Task: estimate the PBEsol result for IGZO (#160) (under uniaxial strain of +1% in the [11-20] direction).
Answer: electron band mass 0.17 m_0
In the lab, unstrained InGaZnO4 (amorphous) shows an electron mass of 0.34 m_e.

Task: estimate the r²SCAN+rVV10 result for ordered Sn0.75Ge0.25Se (#6) (-1% isotropic strain within the (001) plane).
Answer: hole conductivity effective mass (directional harmonic mean) 0.256 m_0, ΔE vs. the undeformed cell 1.537 meV/atom and average in-plane stress (tensile positive) -0.871 GPa

Task: estimate the PBE result for a nanosheet of tungsten diselenide.
Answer: calculated min. direct gap 1.552 eV

Q: What does PET-OMat-S (machine-learned potential) give for IrNiSi4 (R-3m)?
A: The elastic stiffness coefficient c44 is 37.36 GPa, the isotropic Poisson ratio (VRH) is 0.401, the longitudinal wave speed cL in a polycrystal is 5.397 km s⁻¹, the transverse sound velocity vt of the polycrystalline aggregate is 2.193 km s⁻¹ and the θD from elastic constants is 303.0 K.

Task: estimate the rigid-ion Morse (force field) result for GeO6Si2 (#5) (under uniaxial strain of -2% in the [001] direction).
Answer: atomic volume 13.5 Å³/atom

Task: estimate the PBEsol result for NiSi8Ti7 (#6).
Answer: atomic volume 14.2 Å³/atom

Q: What does PET-OMat-S+D3(BJ) (machine-learned potential) give for ordered MoSe1.5Te0.5 (#156) (P3m1 chemical order, 24% hetero-pairs)?
A: The ΔE relative to the P3m1 ordered structure (6% unlike pairs) is -0.301 meV/atom.

Task: estimate the PBE result for Co2Ni7Cu19 (P4mm).
Answer: cell parameter a 3.585 Å and c-axis length 25.14 Å

Task: estimate the LDA result for GaTe (R3m) (remark: doubtful: the gap is so narrow that the bands may be crossed or inverted).
Answer: calculated min. direct gap 0.274 eV
Measurements on GaTe (P63/mmc) find a smallest direct gap of 1.45 eV (film, optical transmission).

Task: estimate the PBE result for Al2BiLaO6 (#121).
Answer: atomic volume 11.1 Å³/atom

Task: estimate the LDA result for titanium nitride.
Answer: DOS near EF (about ±0.2 eV) 0.391 states/eV per atom and average electron speed at the Fermi level 7.486 10⁵ m/s

Q: What does CHGNet 0.3.0 (machine-learned potential) give for Al3InN2As2 (P3m1) (P3m1 order with 6% unlike pairs) (remark: doubtful: it relaxed to a cell whose proportions differ from the given one's by over 8%)?
A: The atomic volume is 17.1 Å³/atom.